* orthorhombic sodium copper arsenide Na2CuAs (#63), ε = +2% along [001], all other strain components zero: r2SCANh calculated minimum direct band gap 1.454 eV, total energy per atom referenced to zero strain 1.656 meV/atom, axial stress under uniaxial loading (tensile positive) 1.240 GPa
* monoclinic rhodium aluminum chloride RhAlCl6 (#5): DD-RSH-CAM calculated minimum direct band gap 5.536 eV
* orthorhombic Ge4SeTe3 (#65): HSE06 calculated minimum direct band gap 0.238 eV
* rhombohedral magnesium zinc sulfide MgZn4S5 (#166): GW (G0W0@r2SCAN) calculated minimum direct band gap 1.581 eV
* triclinic P3PbSbSn2Zn (#1), under biaxial strain of -0.5% in the (100) plane: SOGGA11-X calculated minimum direct band gap 2.520 eV
* orthorhombic Cd2Se4TeZn3 (#44), constrained to the Mg2Zn3Se4Te lattice: r2SCAN+D4+SOC calculated minimum direct band gap 1.032 eV
* tetragonal Ba2NPSr (#123): HISS+SOC calculated minimum direct band gap 0.751 eV, hole effective mass mh* harmonically averaged over directions 0.444 mₑ
* tetragonal lithium silver chloride LiAgCl2 (#115): LDA+U calculated minimum direct band gap 2.293 eV
* orthorhombic barium strontium oxide BaSrO4 (#65): HSE06 calculated minimum direct band gap 4.228 eV
* monoclinic Cu2Lu2S3Se3Sr2 (#8), uniaxially strained by -1.5% along [010]: HSE06 calculated minimum direct band gap 2.177 eV
* cubic gallium niobium oxide GaNbO4 (#216), ε = +1.5% along [110], all other strain components zero: r2SCANh calculated minimum direct band gap 6.388 eV
* rhombohedral CdGeO3 (#148), constrained to the ZnGeO3 lattice: PBEsol+D3(BJ) calculated minimum direct band gap 2.611 eV
* rhombohedral BrSi2 (#166), constrained to the Si2Cl lattice: DD-r2SCANH calculated minimum direct band gap 2.497 eV
* KAgZrF6 (P312), at 10 GPa: HSE06 calculated minimum direct band gap 5.220 eV
* antiperovskite AsMg3N, P = 10 GPa: PBEsol calculated minimum direct band gap 1.530 eV
* tetragonal gallium aluminum nitride GaAl3N4 (#115): GW (G0W0@HSE06) calculated minimum direct band gap 5.038 eV; vs expt.: Al0.75Ga0.25N (alloy, wurtzite, P63mc): band gap = 5.25 eV (film, 300 K, deep-UV photoluminescence)